Calculated properties

Task: estimate the AM05 result for orthorhombic silver tungsten oxide (Ag2WO4) [Pnn2].
Answer: cell volume per atom 13.5 Å³/atom

Task: estimate the optB86b-vdW result for LaSbS2Br2 [P21/c].
Answer: cell volume per atom 27.8 Å³/atom
When it is measured, the volume is 28.48 Å³/atom (diffraction).

Q: What does DFT (r2SCAN) give for K2CuGa3Se6 [C2/c]?
A: The calculated minimum direct energy gap is 1.58 eV.

Q: What does revTPSS give for orthorhombic CsCuZrS3 [Cmcm]?
A: The lattice parameter a is 3.761 Å, the b-axis length is 15.536 Å and the c-axis length is 9.765 Å.
Experiment gives it a = 3.781 Å (single crystal, 293 K, single-crystal X-ray diffraction, on the paper's own axes).

Q: What does OFR2 give for B2 RuAl [Pm-3m]?
A: The bulk modulus K is 222 GPa.
Experiment gives it a bulk modulus of 208 GPa.

Q: What does DFT (r2SCAN) give for tetragonal pentaniobium trisilicide (Nb5Si3) [I4/mcm]?
A: The lattice parameter a is 6.586 Å and the c-axis length is 11.882 Å.
In experiments on it, a = 10.02, c = 5.069 Å (β, W5Si3 type (D8m)).

Task: estimate the revPBE+D3 result for sigma-Ta2Al [P42/mnm].
Answer: lattice parameter a 9.801 Å and c-axis length 5.145 Å
As measured, it has a = 9.828, c = 5.232 Å (Nb2Al type).

Q: What does vdW-DF2 give for Heusler Ru2TiSn [Fm-3m]?
A: The lattice parameter a is 6.438 Å.

Task: estimate the G0W0 from r2SCAN result for tetragonal vanadyl molybdate (VMoO5) [P4/n] (r2SCAN+U+rVV10 relaxed structure).
Answer: calculated minimum direct energy gap 2.32 eV
As measured, it has an optical gap of 0.9 eV (direct allowed extrapolation, lower of two edges, photoacoustic spectroscopy).

Task: estimate the B3LYP result for beta-brass (CuZn) [Pm-3m].
Answer: lattice parameter a 3.009 Å
When CuZn (Pm-3m) is measured, a = 2.94 Å (β', B2, phase below 450 °C).

Q: What does vdW-DF3-opt2 give for triclinic Cs2In2(Te4O10)(TeO3)2 [P-1]?
A: The lattice parameter a is 5.831 Å, the b-axis length is 7.733 Å, the c-axis length is 11.240 Å, the α is 79.55 °, the unit cell parameter beta is 89.35 ° and the unit cell angle ∠(a, b) is 68.88 °.

Task: estimate the revTPSS result for tetragonal neodymium ditelluride (NdTe2) [P4/nmm].
Answer: ΔH_f -1.36 eV/atom

Q: What does SCAN give for rhombohedral LaIr3 [R-3m]?
A: The net magnetization is 0.00 μB/atom.

Q: What does DFT (r2SCAN) give for 1T-tin(IV) selenide [P-3m1]?
A: The ΔH_f is -0.43 eV/atom.
As measured, it has a formation enthalpy of -124.7 kJ/mol (298 K).

Q: What does rev-vdW-DF2 give for Na3AlF6 [P21/c]?
A: The lattice parameter a is 5.415 Å, the b-axis length is 5.635 Å, the c-axis length is 9.469 Å and the unit cell parameter beta is 124.60 °.
In experiments on it, a = 5.392, b = 5.601, c = 7.756 Å (monoclinic alpha phase, powder, 5 K, P21/n setting, neutron diffraction, on the paper's own axes).

Q: What does DFT (r2SCAN) give for monoclinic Ba2V2Te2O11 [P21/m]?
A: The cohesive energy is 5.23 eV/atom.